Fm-3m HfN(100)/Fm-3m TaC(100) junction | r2SCAN+rVV10 | work of separation: 3.86 J/m2 | shortest nearest-neighbour distance across the interface: 2.20 Å | contact potential difference: -1.44 eV
I4/m Nb5Se4(100)/Fm-3m MgS(100) junction | r2SCAN+rVV10 | shortest nearest-neighbour distance across the interface: 3.09 Å | dipole-induced potential shift at the interface: -0.202 eV
Fm-3m MgO(100)/P213 RuSi(100) interface | r2SCAN+rVV10 with HSE06 band edges | valence-band offset (MgO minus RuSi): -3.27 eV | conduction-band offset (MgO minus RuSi): 2.73 eV
Fm-3m Al(110)/Fm-3m CeO2(110) junction, coincidence cell 3 | r2SCAN+rVV10 | shortest nearest-neighbour distance across the interface: 1.80 Å | dipole-induced potential shift at the interface: 0.654 eV
Pa2HfSiN2 (I-4m2, No. 119) | r²SCAN | ΔE_f: -1.4 eV atom⁻¹
I41/a CaWO4(001)/Pbcm TlF(100) interface | r2SCAN+rVV10 with HSE06 band edges | valence-band offset (CaWO4 minus TlF): -2.05 eV | conduction-band offset (CaWO4 minus TlF): 0.0320 eV
Fm-3m HfN(100)/F-43m BeS(100) junction | r2SCAN+rVV10 (remark: this method failed a lab check: work of separation) | work of separation: 1.49 J/m2
Pm-3m KTaO3(110)/I4mm BaSrTi2O6(100) [perovskite (110)] junction, coincidence cell 2 | r2SCAN+rVV10 | work of separation: 3.00 J/m2 | shortest nearest-neighbour distance across the interface: 1.99 Å | dipole-induced potential shift at the interface: 0.276 eV
Fm-3m CaF2(110) on R-3 Y6WO12(10-11), fit 2 | r2SCAN+rVV10 with HSE06 band edges | valence-band offset (CaF2 minus Y6WO12): -3.48 eV | conduction-band offset (CaF2 minus Y6WO12): 1.60 eV
P63/mmc Tb(0001)/Fddd TiSi2(001) junction | r2SCAN+rVV10 | work of separation: 3.03 J/m2 | shortest nearest-neighbour distance across the interface: 2.71 Å | contact potential difference: -0.250 eV
P-31c Ti6O(10-10)/R-3c GaF3(01-12) junction | r2SCAN+rVV10 (remark: this method failed a lab check: work of separation) | work of separation: 2.56 J/m2
CsCl-type TiCo | r²SCAN | incompressibility: 160 GPa [experiment: bulk modulus 154 GPa]
Cmcm ZrSi2(010)/P63mc AlN(10-10) stack, coincidence cell 2 | r2SCAN+rVV10 with HSE06 band edges (remark: this method failed a lab check: a barrier's change between two metals on one substrate) | barrier height Φ_Bn: 2.74 eV | barrier height Φ_Bp: 2.91 eV
In0.375Ga0.625As0.75P0.25/AlAs0.75P0.25 heterojunction, coherently strained to (001)-oriented GaAs | HSE06 + SOC | conduction-band offset (AlAs0.75P0.25 minus In0.375Ga0.625As0.75P0.25): 0.191 eV | valence-band offset (In0.375Ga0.625As0.75P0.25 minus AlAs0.75P0.25): 0.652 eV | theoretical band gap E_g of In0.375Ga0.625As0.75P0.25: 1.10 eV | theoretical band gap E_g of AlAs0.75P0.25: 1.94 eV
In0.125Ga0.875N/Al0.625Ga0.375N heterojunction, coherently strained to (0001)-oriented GaN | HSE06 + SOC (remark: this method failed a lab check: barrier for holes) | valence-band offset (In0.125Ga0.875N minus Al0.625Ga0.375N): 0.507 eV
In0.5625Al0.1875Ga0.25As/In0.25Al0.75As0.875Sb0.125 heterojunction, coherently strained to (001)-oriented InP | HSE06 + SOC | conduction-band offset (In0.25Al0.75As0.875Sb0.125 minus In0.5625Al0.1875Ga0.25As): 0.681 eV | valence-band offset (In0.5625Al0.1875Ga0.25As minus In0.25Al0.75As0.875Sb0.125): 0.0930 eV | theoretical band gap E_g of In0.5625Al0.1875Ga0.25As: 0.882 eV | theoretical band gap E_g of In0.25Al0.75As0.875Sb0.125: 1.66 eV
bilayer CoNiSe4 | r2SCAN+rVV10 | k_n: 127 GPa/nm | shear-mode force constant per unit area: 21.9 GPa/nm | vertical distance between the layers' facing surface atoms: 2.60 Å
Fm-3m SrF2(110)/R-3m SrCN2(01-12) junction | r2SCAN+rVV10 | work of separation: 1.10 J/m2 | shortest nearest-neighbour distance across the interface: 2.61 Å | dipole-induced potential shift at the interface: -1.31 eV
P42/nmc ZrO2(001)/P21/m HfSe3(001) junction | r2SCAN+rVV10 | work of separation: 0.350 J/m2 | shortest nearest-neighbour distance across the interface: 3.18 Å | dipole-induced potential shift at the interface: 0.780 eV
W3Mg gate electrode on a-SiO2 | r2SCAN with HSE06 band edges (remark: a learned potential made the glass; doubtful) | barrier height Φ_Bp: 5.86 eV
P63mc BeO(10-10)/C2/m Al2O3(100) interface | r2SCAN+rVV10 with HSE06 band edges | valence-band offset (BeO minus Al2O3): -0.980 eV | conduction-band offset (BeO minus Al2O3): 1.98 eV
I-42d CuInSe2(110)/I-42d ZnSnAs2(110) interface | r2SCAN+rVV10 with HSE06 band edges | valence-band offset (CuInSe2 minus ZnSnAs2): -0.342 eV | conduction-band offset (CuInSe2 minus ZnSnAs2): -0.244 eV
P63/mmc Ru(0001)/Fm-3m Li2Te(111) junction | r2SCAN+rVV10 (remark: this method failed a lab check: work of separation) | work of separation: 1.11 J/m2
P63/mmc MnAs(10-11) on P63/mmc BN(0001), fit 2 | r2SCAN+rVV10 with HSE06 band edges (remark: this method failed a lab check: a barrier's change between two metals on one substrate) | barrier height Φ_Bn: 1.35 eV | barrier height Φ_Bp: 4.16 eV